[r2SCAN+rVV10] MoNbC (Fdd2, No. 43): ΔH_f = -0.38 eV/atom
[DFT-r2SCAN] zinc pyroarsenate (C2/c, No. 15): B_0 = 72 GPa
[DFT-r2SCAN] SrCu4Ag (Cmmm), (201) surface: work function φ = 3.37 eV
[DFT-r2SCAN] KZr5S8 (C2/m): spectral bandwidth of optical hyperbolicity = 0.00 eV, C* = 16, CIELAB L* = 47.7, CIE a* = 7, colour coordinate b* = -14, lowest plasma energy E_p over electric-field directions = 0.97 eV
[DD-RSH-CAM with spin-orbit coupling] hexagonal perovskite barium nickelate: calculated VBM–CBM gap = 4.28 eV
[Boltzmann equation in r2SCAN, with Zr's mass set to 178.5] Zr7Ba2O16 (R-3, No. 148), temperature: 300, grain: 20, mass of: Zr, mass: 178.5: direction-averaged κ_L (20 nm grains, 300 K, r²SCAN phonon BTE, one element's mass changed) = 2.37 W m-1 K-1
[HSE06+D3] ottemannite tin sesquisulfide (Pnma, No. 62): volume per atom = 22.3 Å³ per atom; vs measured: volume 23.34 Å³/atom (diffraction)
[DFT-r2SCAN] GaLuO3 (P63cm, No. 185): low-frequency dielectric constant = 12.1
[DFT-r2SCAN] Mn2Cu3Sr4O4S4 (Ibam, No. 72) (remark: the magnetic order is undecided): magnetic moment = 0.00 μB per atom
[DFT-r2SCAN] ZnCu2 (P-3m1, No. 164): B_0 = 140 GPa
[DFT-r2SCAN] In3GaP4 (P-43m): ΔH_f = -0.40 eV/atom
[perturbation theory (r2SCAN)] AlHg2CuTe4 (I-4, No. 82), temperature: 600, bands: hse06, carriers: electrons, doping: 19: electronic contribution to the dielectric constant as entered in AMSET = 11.4
[DFT-r2SCAN] Ti3Y5N8 (R-3m, No. 166), (01-12) surface plane: E_surf = 1.06 J/m^2
[DFT-r2SCAN] Ba10Bi4O3 (I4/mmm): shear modulus μ = 19 GPa, elastic modulus = 49 GPa
[DFT-r2SCAN] YRh6P4 (P-6): mean interband contribution to Im ε between 800 and 2500 nm = 25.8, mean absorption cross section per unit volume of a small sphere in water at wavelengths from 700 to 1350 nm = 4.3 μm² per μm³, mean absorption cross section per unit volume of a small sphere in water at wavelengths from 400 to 700 nm = 11.5 μm² per μm³
[r2SCAN+rVV10] Sn4NaSe8 (P-3m1, No. 164), (0001) surface plane: work function φ = 3.67 eV